Calculated properties

Within rVV10, FeCoPd6 (P4/mmm) is found to have a stiffness matrix element C13 of 139.7 GPa, a stiffness matrix element C33 of 213.0 GPa, a stiffness matrix element C44 of 87.01 GPa, a max. atomic spin moment m_s of 3.295 μ_B, a MCA energy (positive for easy-axis anisotropy) of -0.006 meV/atom and a volumetric magnetocrystalline anisotropy K_mc (positive for easy axis, negative for easy plane) of -0.060 MJ/m³. NbMoGa6 (P4/mmm) was studied in GGA-PBEsol, where its stiffness matrix element C13 equals 79.70 GPa, its stiffness matrix element C33 equals 255.8 GPa, its stiffness matrix element C44 equals 75.42 GPa, its max. atomic spin moment m_s equals 0.393 μ_B, its Poisson's ratio (Voigt–Reuss–Hill average) equals 0.289 and its longitudinal sound speed in the polycrystalline material equals 5.297 km/s. Within DFT-LDA, magnesium telluride (MgTe) (P-3m1) is found to have a stiffness matrix element C13 of 20.78 GPa, a stiffness matrix element C33 of 31.97 GPa, a stiffness matrix element C44 of 9.07 GPa and a Poisson's ratio (Voigt–Reuss–Hill average) of 0.359. NbZn2Co (P4/mmm) was studied in r2SCAN meta-GGA, where its stiffness matrix element C13 equals 115.4 GPa, its stiffness matrix element C33 equals 245.3 GPa, its stiffness matrix element C44 equals 94.98 GPa and its Poisson's ratio (Voigt–Reuss–Hill average) equals 0.351. Ti2FeIrCo2Al2 (P-4m2) was studied in r2SCAN meta-GGA (remark: doubtful), where its stiffness matrix element C13 equals 117.4 GPa, its stiffness matrix element C33 equals 296.3 GPa, its stiffness matrix element C44 equals 141.8 GPa, its max. atomic spin moment m_s equals 1.120 μ_B, its Poisson's ratio (Voigt–Reuss–Hill average) equals 0.227 and its longitudinal sound speed in the polycrystalline material equals 6.330 km/s. Cr13CoIr2 (P4/mmm) (lattice fixed to that of Fe13CoIr2) was studied in GGA-PBEsol (remark: doubtful), where its stiffness matrix element C13 equals 171.7 GPa, its stiffness matrix element C33 equals 423.4 GPa, its stiffness matrix element C44 equals 142.4 GPa, its max. atomic spin moment m_s equals 1.404 μ_B, its Poisson's ratio (Voigt–Reuss–Hill average) equals 0.282 and its longitudinal sound speed in the polycrystalline material equals 6.521 km/s. Ca3PbSe4 (P4/mmm) was studied in r2SCAN meta-GGA, where its stiffness matrix element C13 equals 18.46 GPa, its stiffness matrix element C33 equals 118.3 GPa, its stiffness matrix element C44 equals 23.93 GPa, its Poisson's ratio (Voigt–Reuss–Hill average) equals 0.238, its longitudinal sound speed in the polycrystalline material equals 4.421 km/s and its polycrystalline shear wave velocity equals 2.593 km/s. Within r2SCAN meta-GGA, Sr4Sb2O (I4mm) is found to have a stiffness matrix element C13 of 25.22 GPa, a stiffness matrix element C33 of 55.38 GPa, a stiffness matrix element C44 of 26.88 GPa, a Poisson's ratio (Voigt–Reuss–Hill average) of 0.224, a longitudinal sound speed in the polycrystalline material of 4.117 km/s and a polycrystalline shear wave velocity of 2.456 km/s. Within vdW-DF-cx, SnSe2 (R-3m) is found to have a stiffness matrix element C13 of 15.55 GPa, a stiffness matrix element C33 of 24.15 GPa, a stiffness matrix element C44 of 7.80 GPa and a Poisson's ratio (Voigt–Reuss–Hill average) of 0.266. delta-AuSn (P6_3/mmc) was studied in GGA-PBEsol, where its stiffness matrix element C13 equals 65.74 GPa, its stiffness matrix element C33 equals 169.2 GPa, its stiffness matrix element C44 equals 27.88 GPa, its Poisson's ratio (Voigt–Reuss–Hill average) equals 0.381, its longitudinal sound speed in the polycrystalline material equals 3.236 km/s and its polycrystalline shear wave velocity equals 1.419 km/s. In experiments on AuSn (P63/mmc), the Poisson's ratio is 0.3 (hexagonal, resonance). BaTiP2 (R-3m) was studied in r2SCAN meta-GGA, where its stiffness matrix element C13 equals 54.10 GPa, its stiffness matrix element C33 equals 151.0 GPa, its stiffness matrix element C44 equals 57.59 GPa, its Poisson's ratio (Voigt–Reuss–Hill average) equals 0.264, its longitudinal sound speed in the polycrystalline material equals 5.366 km/s and its polycrystalline shear wave velocity equals 3.037 km/s. 1T-titanium(IV) sulfide was studied in DFT-LDA, where its stiffness matrix element C13 equals 15.60 GPa, its stiffness matrix element C33 equals 67.04 GPa, its stiffness matrix element C44 equals 23.90 GPa and its Poisson's ratio (Voigt–Reuss–Hill average) equals 0.199.